{"compound": "copper(II) selenide", "space_group": "P6₃mc", "method": "PBE+D4", "remark": "doubtful: it includes the strain energy of another functional's geometry", "formation energy [eV/atom]": 0.0, "expt.": "CuSe (P63/mmc): formation enthalpy -0.205 eV per atom (at 298 K, by calorimetry)"}
{"compound": "InBNP", "space_group": "P3m1", "system": "-1.6% biaxial strain parallel to (0001)", "method": "DFT (PBEsol)", "lowest optical phonon at the zone centre (negative if imaginary) [cm⁻¹]": 127.0}
{"compound": "Hg3Sb", "space_group": "Pmm2", "system": "on the lattice of Ag3Sb", "method": "r2SCAN meta-GGA", "remark": "doubtful", "mean Fermi velocity [10⁵ m/s]": 9.956}
{"compound": "SnPb2SeTe2", "space_group": "P-3m1", "system": "+2.4% uniaxial strain along [11-20], other dimensions held", "method": "PBE0", "calculated band gap [eV]": 1.1}
{"compound": "Zr₃TiN₄", "space_group": "R-3m", "method": "LAK", "density of states within about 0.2 eV of the Fermi level [states/eV per atom]": 0.343}
{"compound": "YAlBN₃", "space_group": "P3m1", "method": "HSE06@PBE", "calculated smallest direct gap [eV]": 2.938}
{"compound": "ScBiSb2S6", "system": "sheet", "method": "r2SCAN meta-GGA", "remark": "doubtful", "electron affinity [eV]": 5.0}
{"compound": "Re₂PtGa", "space_group": "Pmmm", "system": "using the Mn₂PtGa cell parameters", "method": "DFT-LDA", "calculated band gap [eV]": 0.0}
{"compound": "AgAlOSe", "space_group": "Pmm2", "method": "DFT (PBE)", "calculated band gap [eV]": 0.0}
{"compound": "Ta₃WSi₄C₈", "space_group": "I-4m2", "method": "DFT (PBEsol)", "formation energy [eV/atom]": 0.3}
{"compound": "Ba3In2O6", "space_group": "I4/mmm", "method": "DFT (PBEsol)", "formation energy [eV/atom]": -2.2}
{"compound": "Pt₄NiAl₃", "space_group": "P3m1", "method": "DFT (PBEsol)", "volume [Å³/atom]": 14}